MoFeSe4 [P2/c, no. 13] by PET-OMat-S (machine-learned potential) => lowest optical phonon at the zone centre (negative if imaginary) 89.72 cm⁻¹
AlAsSiS [P3m1, no. 156], ε_biax = +1% in the (0001) plane by PBEsol+D3(BJ) => onset of strong absorption (10 per μm) 2.215 eV, reflectance at 589 nm 33.71 %, refractive index at 589 nm 3.727, extinction coefficient at 589 nm 0.379, refractive index at 193 nm 1.614, extinction coefficient at 193 nm 2.927
C8H6O4 [P-1, no. 2], under 1 GPa pressure by rev-vdW-DF2 => volume 9 Å³ per atom [experiment: C8H6O4 (P-1) at ambient pressure: volume 9.85 Å³/atom (298 K, diffraction)]
LaSH [P-6m2, no. 187], under 9 GPa pressure by DFT-LDA => mean electron effective mass 0.34 electron masses
AgYSe2 [R-3m, no. 166] by DFT (PBEsol) => elastic constant C13 52.38 GPa, elastic constant C33 79.40 GPa, elastic constant C44 10.72 GPa, Poisson's ratio (Hill average) 0.373, longitudinal speed of sound in a polycrystal 3.839 km/s, transverse speed of sound in a polycrystal 1.728 km/s
GaCu2AuS4 [P1, no. 1] by PET-OMAD-S (machine-learned potential) => volume 19 Å³ per atom
ZnTi2O4 [Fd-3m], -2% biaxial strain in the (111) plane by PET-MAD-S 1.6 (machine-learned potential) => energy relative to the unstrained cell 6.082 meV/atom, mean in-plane stress, positive in tension -4.585 GPa
V4WTa5 [P4/mmm, no. 123] by PBEsol+SOC => density of states within about 0.2 eV of the Fermi level 1.515 states/eV per atom
Bi3SbO2S4 [Cm, no. 8], under 3 GPa pressure by HSE06 hybrid DFT => calculated smallest direct gap 1.811 eV
RhPbS [P21/c] by PET-MAD-S 1.6 (machine-learned potential) (remark: without LO-TO splitting) => highest zone-center phonon frequency 377 cm⁻¹
AlAu8 [C2/m, no. 12] by WC => calculated band gap 0.0 eV
MnCa2SbO6 [C2/m, no. 12] by HSE06 hybrid DFT (remark: not the ground state) => formation energy -2.3 eV per atom
Cu2MgGeTe4 [Amm2, no. 38] by DFT (PBEsol) => density of states within about 0.4 eV of the Fermi level 0.397 states/eV per atom, energy relative to the I-42m order 48.87 meV/atom
PdPt3S8 [R-3m, no. 166] by rMS-RPBEl => mean electron effective mass 0.40 electron masses
Cl [Cmce, no. 64], under 1.5 GPa pressure by r2SCAN+D3(BJ) => calculated band gap 2.7 eV
TiZrHf2O8 [C2/m, no. 12] by MS2 (remark: doubtful) => mean electron effective mass 1.09 electron masses
VS2H [R3m, no. 160] by rVV10 => bulk modulus 57 GPa
C6H14O5 [C2, no. 5], under 3 GPa pressure by rVV10 (remark: without LO-TO splitting) => highest zone-center phonon frequency 3204 cm⁻¹
VAlO3 [C2/m, no. 12], magnetic configuration: parallel by DFT-LDA => net magnetic moment 0.4 μB per atom
Ni2Ru3Ba [P6/mmm, no. 191] by RPA@r2SCAN (remark: doubtful: it includes the strain energy of another functional's geometry) => formation energy 0.4 eV per atom
Ag2SrTe2 [C2/c, no. 15] by DFT (PBEsol) (remark: doubtful) => mean electronic relative permittivity 8.881, long-wavelength refractive index (mean over directions) 2.980
MoHgO4 [C2/c, no. 15] by vdW-DF => mean electron effective mass 0.82 electron masses
Cd7Gd3 [Cmmm, no. 65] by r2SCAN meta-GGA => lowest optical phonon at the zone centre (negative if imaginary) 42.72 cm⁻¹
SnIn4Sb2Se [Aem2, no. 39] by r2SCAN meta-GGA => density 5.452 g/cm³, mean distance to the nearest neighbour 2.784 Å, lattice constant a 9.268 Å, lattice constant b 9.249 Å, lattice constant c 12.80 Å
TiZrSrBaO6 [F-43m, no. 216], uniaxial strain ε = +3% along [001] by HSE06 hybrid DFT => calculated band gap 3.8 eV
Al3Se3S [R-3m] by HSE06 hybrid DFT => calculated band gap 0.0 eV
Pt4RhV3 [Amm2, no. 38], under 8 GPa pressure by DFT (PBEsol) => density of states within about 0.2 eV of the Fermi level 0.971 states/eV per atom
LiC2O2 [C2/m, no. 12] by DFT (PBEsol) => calculated smallest direct gap 2.469 eV
Sb2Se2Te [R3m, no. 160] by PBEsol+D3(BJ) => volume 27 Å³ per atom [experiment: volume 28.79 Å³/atom (diffraction)]
OsO2F4 [P61], +0.5% biaxial strain in the (0001) plane by HSE06+D3(BJ) => calculated smallest direct gap 3.858 eV
Zn4AgSc [P63mc, no. 186] by rev-vdW-DF2 => density of states within about 0.4 eV of the Fermi level 0.517 states/eV per atom
α-MoB2, uniaxial strain ε = -0.5% along [1-100] by r2SCAN meta-GGA => lattice constant a 3.005 Å, lattice constant c 3.334 Å, density 7.467 g/cm³, mean distance to the nearest neighbour 1.958 Å, shortest distance from B to its first shell of neighbours 1.734 Å, longest distance from B to its first shell of neighbours 1.739 Å [experiment: unstrained MoB2 (AlB2 type, P6/mmm): density 7780 kg/m³; unstrained MoB2 (C32, P6/mmm): a = 3.05, c = 3.11 Å]